Simulation summary

Q: What does SevenNet-0 (machine-learned potential) give for Cd1 Pb1 Se1 Te1 in R3m, #160?
A: The formation energy from the elements is -0.5 eV per atom.

In the lab, unstrained La2 O7 Si2 (P-1) shows a volume of 13.17 Å³/atom (diffraction).
Task: estimate the MACE-MPA-0+D3(BJ) (machine-learned potential) result for La2 O7 Si2 in Fd-3m, #227 (-0.8% [001] uniaxial strain).
Answer: volume 11 Å³/atom

Q: What does PBE0@PBE give for C3 Sn1 in P-4m2, #115 (under uniaxial strain of +1.6% in the [001] direction, other dimensions fixed)?
A: The computed energy band gap is 1.6 eV.

Task: estimate the MACE-MPA-0 (machine-learned potential) result for Co1 Ru5 in P-3m1, #164 (biaxially strained by +3% in the (0001) plane, cell otherwise fixed).
Answer: strain energy 53.64 meV atom⁻¹ and mean in-plane stress (negative in compression) 19.49 GPa

Task: estimate the PBEsol result for In1 N7 Sc6 in R-3m, #166 (pressurized to 6 GPa).
Answer: cell parameter a 3.160 Å, unit cell dimension c 53.84 Å, density 5.164 g cm⁻³, mean nearest-neighbour distance 2.222 Å, shortest Sc–X distance (X in the first shell) 2.200 Å and longest Sc bond length in the first coordination shell 2.229 Å

Q: What does SevenNet-0+D3(BJ) (machine-learned potential) give for Hf1 O8 Si2 Sn1 in I-4m2, #119?
A: The C44 is 87.97 GPa, the ν (Hill average) is 0.303, the aggregate compressional wave velocity V_P is 7.419 km s⁻¹, the v_t (polycrystal) is 3.946 km s⁻¹ and the θ_D^el is 592.1 K.

Task: estimate the PBE result for Hf1 O6 Pb2 Sn1 in R3m, #160 (remark: doubtful: it includes the strain energy of another functional's geometry).
Answer: total-energy difference E − E_P4/mmm -38.60 meV atom⁻¹

In experiments on BiOBr (layered BiOBr, P4/nmm), the refractive index is 2.2 (nanostructure, at 1550 nm, in the basal plane, spectral ellipsometry).
Task: estimate the PBE+D3(BJ) result for tetragonal BiOBr in P4/nmm, #129.
Answer: lowest Γ-point phonon frequency excluding acoustic modes (imaginary reported as negative) 64.24 1/cm, orientationally averaged electronic relative permittivity ε_r,∞ 6.738, isotropically averaged refractive index n(λ → ∞) 2.596 and extraordinary minus ordinary refractive index -0.382